Simulation summary

| Crystal | Space group | System | Functional | Remark | Result | lab value |
|---|---|---|---|---|---|---|
| cubic lead titanium oxide | Pm-3m, #221 | - | PBE | - | lattice parameter a 3.964 Å; ρ 8.080 g/cm^3; nearest-neighbor distance averaged over all atoms 2.146 Å | a = 3.96 Å (cubic perovskite); PbTiO3 (P4mm): density 7.9 g/cm³ (single crystal) |
| LiPbH3 | Pm-3m | - | PET-MAD-S 1.6 (machine-learned potential) | without LO-TO splitting | highest Γ-point phonon frequency 1130 cm^-1 | - |
| IrPt2NiSi4 | Pm, #6 | - | LDA | - | volume per atom 13.7 Å^3/atom | - |
| Pd4SiGe | P-6m2, #187 | external pressure of 6 GPa | PBE | - | DOS near EF (about ±0.2 eV) 0.457 states/eV per atom | - |
| SnSi3O8 | P3m1 | - | PBEsol | - | CBM effective mass 0.96 m₀ | - |
| MgZn2O3 | Cm | +2.4% biaxial strain in the (100) plane, other dimensions held | SevenNet-0 (machine-learned potential) | - | strain-induced change in total energy 12.08 meV atom⁻¹; mean in-plane normal stress in the tension-positive convention 6.230 GPa | - |
| GeS (germanium(II) sulfide) | - | ultrathin sheet, cell parameters taken from GeSe | HSE06 | - | calculated direct band gap 2.130 eV | - |
| GePH6F | - | ultrathin sheet | PBE+D2 | - | CBM effective mass 0.51 m₀ | - |
| rutile tin(IV) oxide | - | - | WC | doubtful: it includes the strain energy of another functional's geometry | heat of formation -1.69 eV atom⁻¹ | formation enthalpy -580.7 kJ/mol, or -2.006 eV/atom (tetragonal, 298 K) |
| Ba2RuNbO6 | P4/mmm, #123 | +2% strain applied along the [110] axis | WC | - | DOS near EF (about ±0.2 eV) 0.332 states/eV per atom; spin polarization ratio near the Fermi energy -18.15 %; maximum spin magnetic moment on a single atom 0.714 μ_B | - |
| CaMnBiBr | Pmm2, #25 | - | PBE | not the ground state | total magnetic moment per atom 1.23 Bohr magnetons per atom | - |
| zinc blende aluminium antimonide | - | biaxially strained by -3.6% in the (001) plane | r2SCAN | - | calculated bandgap energy 1.15 eV | unstrained AlSb (F-43m): band gap 1.68 eV (27 K) |
| AuPO2 | R-3m, #166 | - | PW91 | - | volume per atom 13.6 Å^3/atom | - |
| YScAlN3 | C2/m | +2.4% uniaxial strain along [001] | PBE | - | CBM effective mass 0.29 m₀ | - |
| MgVAsO6 | Cm | - | PBEsol | doubtful | hole conductivity effective mass (directional harmonic mean) 5.297 m₀ | - |
| KScAg4O4 | I-4m2 | at 5 GPa | PBEsol | - | calculated bandgap energy 1.08 eV | - |
| dhcp Al | P63/mmc | - | PBEsol | - | volume per atom 16.3 Å^3/atom | Al (Fm-3m): volume 16.41 Å³/atom (diffraction) |
| BaPt5 | P6/mmm, #191 | biaxially strained by +1% in the (11-20) plane | PBEsol | - | volume per atom 19.2 Å^3/atom | - |
| CsAuTe | Pmma, #51 | biaxially strained by -2.4% in the (001) plane | PBEsol | - | largest Au–ligand distance in the first coordination shell 2.620 Å; out-of-plane strain normal to (001) 2.406 % | - |
| HfSi3O8 | C2/m, #12 | - | PBE | - | volume per atom 9.1 Å^3/atom | - |
| Co2Ni6Si3Ge | P3m1, #156 | - | PBEsol | - | heat of formation -0.49 eV atom⁻¹ | - |
| MoSn3S8 | R-3m, #166 | biaxially strained by -2.4% in the (11-20) plane | r²SCAN+rVV10 | - | total magnetic moment per atom 0.17 Bohr magnetons per atom | - |
| Zr2Se3Te | Cm, #8 | biaxially strained by +0.5% in the (100) plane | r²SCAN+D3(BJ) | - | largest Zr–ligand distance in the first coordination shell 2.910 Å; out-of-plane strain normal to (100) -0.221 % | - |
| AuSn3 | Pm-3m | - | PBEsol | - | bulk modulus B0 70 GPa | - |
| NaLiTa2O4 | P-3m1, #164 | - | PET-MAD-S 1.6 (machine-learned potential) | without LO-TO splitting | highest Γ-point phonon frequency 645 cm^-1 | - |
| Mn5FeSn2 | Amm2 | - | PET-OMat-S (machine-learned potential) | - | VRH shear modulus G 81.29 GPa; isotropic Young's modulus in the Voigt–Reuss–Hill (VRH) scheme 210.8 GPa | - |
| EuMnO2 | R-3m, #166 | +2% equibiaxial strain in (0001), other strain components zero | PBE | not the ground state | nearest-neighbor distance averaged over all atoms 2.387 Å; minimum first-shell distance around O 2.354 Å; largest O–ligand distance in the first coordination shell 2.488 Å | - |
| Sc3B5Sb8 | P3m1 | on the lattice of Al3B5Sb8 | PBE+D3(BJ) | - | DOS near EF (about ±0.4 eV) 0.572 states/eV per atom | - |
| Hf2S3Se | - | ultrathin sheet | GLLB-SC | - | CBM effective mass 0.45 m₀ | - |
| GaAlAs2 | Cm, #8 | -0.8% strain applied along the [100] axis | PW91 | - | hole conductivity effective mass (directional harmonic mean) 0.164 m₀ | - |
| Au5HI4 | I4/mmm, #139 | - | PET-OMAD-S+D3(BJ) (machine-learned potential) | - | lowest ω_opt(Γ) (< 0 if imaginary) -633.0 cm^-1 | - |
| Co7Ge4 | P-6m2, #187 | biaxially strained by +0.5% in the (0001) plane | LDA | - | calculated bandgap energy 0.00 eV | - |